Calculated properties

Task: estimate the DD-RSH-CAM result for P substituting for S (site 3 of 4) in BaAl4S7 (Pmn21) (1 in 14).
Answer: calculated maximum gap around the Fermi energy 2.616 eV, calculated E_LUMO − E_HOMO 2.616 eV, total spin moment per cell 1 Bohr magnetons and largest on-site spin moment 0.351 Bohr magnetons

Task: estimate the PBEsol result for trigonal MgP₂Zn₂(11-20) (P-3m1, trigonal) (7.8-Å-thick slab).
Answer: ionisation energy 4.64 eV

Q: What does HSE06 give for cubic AgBaBiSr(110) (F-43m, cubic) (8.6-Å-thick slab) (remark: doubtful)?
A: The calculated lowest direct band-gap energy E_dir is 0.425 eV.

Task: estimate the r²SCAN+D4 result for Br substituting for N in Al6C3N2 (R-3m) (1 in 8).
Answer: ΔE_sub 5.75 eV

Q: What does PET-OMAD-S (machine-learned potential) give for Bi substituting for S in InS (Pnnm) (1 in 16) (remark: doubtful: it relaxed to a cell whose proportions differ from the given one's by over 8%)?
A: The ΔE_sub is 2.18 eV.

Q: What does optB88-vdW give for substitutional Sb on the P site in monoclinic CsP₂S₇V (C2, monoclinic) (substituted fraction x = 1/6)?
A: The total spin moment per cell is 4 Bohr magnetons and the largest on-site spin moment is 1.794 Bohr magnetons.

Task: estimate the PBEsol result for In4GaAs4Sb (Imm2).
Answer: Debye temperature derived from elastic moduli 234.6 K

Task: estimate the vdW-DF3-opt2 result for a 2D slab of monoclinic Mo₂S₇Se₃W₃ (Cm, monoclinic) (layer count 2) (remark: doubtful).
Answer: electron affinity (EA) 3.97 eV

Q: What does PET-MAD-S 1.6+D3(BJ) (machine-learned potential) give for monoclinic gallium sesquiselenide (C2/m, monoclinic)?
A: The cell volume per atom is 24.8 Å³ per atom.
Measurements on Ga2Se3 (Cc) find a volume of 24.56 Å³/atom (diffraction).

Q: What does LDA give for a slab model of the (110) surface of Ni₄Pd (roughly 8 Å in thickness, a {210} face of the cubic parent, outermost nickel substituted with platinum)?
A: The DOS within ~0.2 eV of E_F is 1.670 states/eV per atom, the DOS spin polarization near E_F is -68.01 % and the largest on-site spin moment is 0.753 Bohr magnetons.

Task: estimate the r²SCAN-L result for trigonal Al₃FeLa₃Si₂ (P31m, trigonal).
Answer: DOS within ~0.4 eV of E_F 0.548 states/eV per atom

Q: What does PBEsol give for tetragonal C₂Hf₄N₃Zr (I4mm, tetragonal)?
A: The frequency of the lowest Γ-point optical mode (negative values denote imaginary frequencies) is 91.17 cm⁻¹.